According to r2SCAN+rVV10, K2S3O10 in P-1 has a total magnetic moment per atom of 0.0 μ_B/atom.
At the r2SCAN level, Ba5Nb16O25 in I4/mmm shows a weighted surface energy γ̄ (Wulff shape) of 0.85 J/m2, an area fraction of the dominant facet family in the Wulff shape of 59 %, an ECS flatness of 2.91, an elongation of the Wulff polyhedron of 1, an equilibrium morphology sphericity of 0.71 and an energy of formation for a particle 5 nanometres in size of -2.540 eV per atom.
At the r2SCAN, against HSE06's band edges level, hydrogen in an interstitial position in KGeBr3 in Pnma shows a donor CTL below the CB minimum of 1.32 eV, an acceptor level above the VBM of 0.30 eV, a distance of the deepest charge transition level from the closer band edge of 0.30 eV and a H⁺ interstitial formation energy at the valence band edge of 0.69 eV.
According to r2SCAN+rVV10, BaCd4Al12Se9S12 in Cm has a density of 3.65 g/cc, a decomposition energy (negative if stable) of 37 meV atom⁻¹ and an E_coh of 4.11 eV per atom.
At the r2SCAN level, PbCl2-type BaI2 shows a computed minimum direct energy gap of 3.85 eV.
According to HSE06, Li2BaBi4O12 in C2/m has a computed minimum direct energy gap of 2.81 eV and a computed Eg (with SOC) of 2.70 eV.
According to r2SCAN, Cu8SnS6 in Pmn21 has a total magnetic moment per atom of 0.0 μ_B/atom.
According to r2SCAN, Y3Pd5(113) surface in Cmcm has a work function Φ of 3.5 eV.
According to r2SCAN+rVV10, Li10Ca2Te3Se4 in P-3m1 has a density of 3.44 g/cc, a decomposition energy (negative if stable) of 23 meV atom⁻¹ and an E_coh of 3.53 eV per atom.
At the r2SCAN level, Sc3Hg2N2 in R-3m shows a bulk modulus B0 of 117 GPa.
According to r2SCAN, interstitial H in TiZnGa2 in P4/mmm has a single-atom hydrogen binding energy in the host of -1.03 eV, a volume change on inserting one H atom of 3.4 Å³ and a difference in total cell magnetic moment (with minus without one interstitial H atom) of 0.00 μ_B.
At the DD-RSH-CAM with spin-orbit coupling level, ordered Cd0.75Zn0.25O in Pmn21 shows a computed E_gap of 1.9 eV. In the lab, Cd0.75Zn0.25O (alloy, Fm-3m) shows an optical gap of 2.8 eV.
At the r2SCAN level, GdGa18B5N24 in P1 shows a heat of formation of -0.6 eV per atom.
According to r2SCAN+rVV10, CsScHf3N5 in R3m has a shear modulus of elasticity of 105 GPa and a modulus of elasticity of 261 GPa.
According to r2SCAN+rVV10, GeSi2O6 in Pnma has a cell volume per atom of 8 Å³ per atom.
At the r2SCAN level, RaRhAl4 in Pmma shows a cell volume per atom of 23 Å³ per atom.
According to r2SCAN, the (001) surface of Hf2RuPb in P4/nmm (slab: large) has a r²SCAN adsorption energy of H of 0.54 eV.
At the r2SCAN level, PbMg3Ti4O12 in Im-3 shows a computed E_gap of 2.5 eV.
According to HSE06, Li6WN4 in P42/nmc has a computed minimum direct energy gap of 4.32 eV and a computed Eg (with SOC) of 4.28 eV.
At the r2SCAN level, Bi6VO12 in R-3 shows a density of 8.90 g/cc, a decomposition energy (negative if stable) of 103 meV atom⁻¹, an E_coh of 4.19 eV per atom and an electronic density of states at the Fermi level N(EF) of 0.43 per eV per atom.
According to PBEsol, Ba3Ga3Ge2NbO14 in P321 has a cell volume per atom of 15 Å³ per atom.
According to r2SCAN+U, VP2O7 in P-1 (remark: the magnetic order is undecided) has a total magnetic moment per atom of 0.0 μ_B/atom.
At the r2SCAN level, the (103) surface of Pt2SnSb in Pmmn shows a work function Φ of 4.7 eV.
According to HSE06, BeBCN3 in P63/m has a computed minimum direct energy gap of 3.22 eV, a density of 1.80 g/cc and a decomposition energy (negative if stable) of -23 meV atom⁻¹.